Computed values

Q: What does MACE-MPA-0 (machine-learned potential) give for trigonal yttrium lutetium aluminum oxide (Y3LuAl2O9) (P31m)?
A: The E_form is -3.40 eV/atom.

Task: estimate the WC result for monoclinic Fe-Co-Ni compound Fe5CoNi4 (P2/m) (remark: doubtful: it includes the strain energy of another functional's geometry).
Answer: E_form -0.05 eV/atom

Task: estimate the PBE result for rhombohedral Tl6TeO6 (R-3).
Answer: E_form -0.79 eV/atom

Q: What does r2SCAN give for trigonal indium gallium aluminum antimonide (InGa3Al2Sb6) (P3m1)?
A: The E_form is -0.22 eV/atom.

Q: What does PBEsol+D3 give for trigonal ordered Mg0.25Zn0.75S0.5Se0.5 (P3m1) (remark: doubtful: it includes the strain energy of another functional's geometry)?
A: The E_form is -0.83 eV/atom.

Task: estimate the PW91 result for orthorhombic ordered Hf0.5Ti0.5Si (Pmc21) (remark: doubtful: it includes the strain energy of another functional's geometry).
Answer: E_form -0.75 eV/atom

Task: estimate the PBE result for B2 MgY (Pm-3m).
Answer: E_form -0.11 eV/atom
Measurements on it find a formation enthalpy of -25.2 kJ/mol, or -0.1306 eV/atom (powder).

Q: What does PBEsol give for hexagonal Hf-Zn-Co-Ga compound Hf3ZnCo2Ga3 (P-6)?
A: The E_form is -0.56 eV/atom.

Task: estimate the PBE+D3(BJ) result for trigonal ordered Sn0.75Ge0.25Se2 (P-3m1).
Answer: E_form -0.31 eV/atom

Task: estimate the BLYP result for demicheleite-(I) (bismuth sulfide iodide) (remark: doubtful: it includes the strain energy of another functional's geometry).
Answer: E_form -0.41 eV/atom
In experiments on it, the formation enthalpy is -0.4187 eV/atom (powder, 298 K, EMF with an ionic-liquid electrolyte).

Q: What does revTPSS give for tetragonal CsSnICl2 (P4/mmm) (remark: doubtful: it includes the strain energy of another functional's geometry)?
A: The E_form is -1.33 eV/atom.

Q: What does PBE give for monoclinic sodium lithium bismuth sulfide (Na2LiBi3S6) (C2/m)?
A: The E_form is -0.75 eV/atom.

Q: What does MACE-MPA-0 (machine-learned potential) give for monoclinic hafnium aluminum niobium carbide (Hf4AlNbC6) (C2)?
A: The E_form is -0.66 eV/atom.

Task: estimate the RPBE result for triclinic ordered Sn0.25Ge0.25Si0.5O2 (P1) (remark: doubtful: it includes the strain energy of another functional's geometry).
Answer: E_form -1.87 eV/atom

Task: estimate the LDA result for monoclinic Na-Mg-La-Bi compound NaMg4LaBi4 (P2/m).
Answer: E_form -0.51 eV/atom

Task: estimate the PET-MAD-S 1.6 (machine-learned potential) result for monoclinic ordered Sn0.5Ge0.5S0.25Se0.75 (Pm) (remark: doubtful: it includes the strain energy of another functional's geometry).
Answer: E_form -0.33 eV/atom

Task: estimate the PET-OMat-S (machine-learned potential) result for monoclinic ordered Sn0.5Ge0.5Se0.5Te0.5 (Pm) (remark: doubtful: it includes the strain energy of another functional's geometry).
Answer: E_form -0.23 eV/atom

Task: estimate the LDA result for hexagonal vanadium tantalum niobium carbide (V3TaNb2C6) (P-6) (remark: doubtful: it includes the strain energy of another functional's geometry).
Answer: E_form 0.01 eV/atom

Task: estimate the revPBE+D3(BJ) result for rhombohedral Si2CGe (R3m) (remark: doubtful: it includes the strain energy of another functional's geometry).
Answer: E_form 0.37 eV/atom

Task: estimate the revPBE+D3 result for a sheet of β-gallium(II) selenide (P63/mmc) (thickness 1 layer) (remark: doubtful: it includes the strain energy of another functional's geometry).
Answer: E_form -0.57 eV/atom

Task: estimate the optB88-vdW result for a sheet of Janus PtSSe (P3m1) (1 layer).
Answer: E_form -0.34 eV/atom

Q: What does PBEsol give for Na2TaNbO6 (P4/mmm)?
A: The E_form is -2.65 eV/atom.

Q: What does PBEsol give for monoclinic manganese vanadium aluminum boride (MnV3Al2B4) (Cm)?
A: The E_form is -0.61 eV/atom.

Task: estimate the PBE result for monoclinic ordered K2.5Na0.5SbO4 (P2) (remark: doubtful: it includes the strain energy of another functional's geometry).
Answer: E_form -1.45 eV/atom

Q: What does r2SCAN give for monoclinic niobium tungsten sulfide (NbW3S8) (Cm) (remark: doubtful: it includes the strain energy of another functional's geometry)?
A: The E_form is -0.96 eV/atom.

Task: estimate the r2SCAN result for orthorhombic calcium indium nitride (Ca2InN) (Cmcm).
Answer: E_form -0.84 eV/atom

Q: What does SevenNet-0 (machine-learned potential) give for γ-germanium(IV) nitride (Fd-3m)?
A: The E_form is -0.01 eV/atom.
When Ge3N4 (phase not stated) is measured, the formation enthalpy is -65.3 kJ/mol (298 K).

Q: What does PET-OMAD-S (machine-learned potential) give for ZrTiSi2 (Pmn21)?
A: The E_form is -0.93 eV/atom.

Q: What does PBEsol give for rhombohedral Ag3PS3 (R3c)?
A: The E_form is -0.10 eV/atom.

Q: What does PET-OMat-S (machine-learned potential) give for TiGaSb (Fdd2)?
A: The E_form is -0.33 eV/atom.

Task: estimate the LDA result for a sheet of monoclinic InAlSe2Te (Cm) (thickness 1 layer) (remark: doubtful: it includes the strain energy of another functional's geometry).
Answer: E_form -0.46 eV/atom

Q: What does MACE-MPA-0 (machine-learned potential) give for Si3C (R3m)?
A: The E_form is 0.24 eV/atom.